{"formula": "Cu10Hg2Sb4S13", "sg": "I-42m", "case": "+1% biaxial strain in the (001) plane", "xc": "PBEsol", "volume [Å³/atom]": 19.6}
{"formula": "GeRb2S3", "sg": "C2/m", "case": "+4.5% (001) biaxial strain", "xc": "PBEsol", "volume [Å³/atom]": 32.0, "experimental value": "unstrained GeRb2S3 (C2/m): volume = 30.40 Å³/atom (296 K, diffraction)"}
{"formula": "NaO6YZr2", "sg": "Amm2", "xc": "MACE-MPA-0 (machine-learned potential)", "volume [Å³/atom]": 14.6}
{"formula": "ordered Sc0.5In0.5N", "sg": "P4/mmm", "case": "uniaxial strain ∥ [110]: -1%", "xc": "LAK", "volume [Å³/atom]": 12.3}
{"formula": "InN3Sc2", "sg": "P-3m1", "case": "+1% (0001) biaxial strain", "xc": "PBE", "volume [Å³/atom]": 12.1}
{"formula": "S4SnW", "sg": "P-6m2", "xc": "r²SCAN+D3(BJ)", "volume [Å³/atom]": 20.1}
{"formula": "GeHf2O8Ti", "sg": "Cm", "case": "+1% (001) biaxial strain", "xc": "PBEsol", "volume [Å³/atom]": 13.2}
{"formula": "Eu2Mg2P6Sr3", "sg": "Pbam", "xc": "PBE+U", "volume [Å³/atom]": 26.2}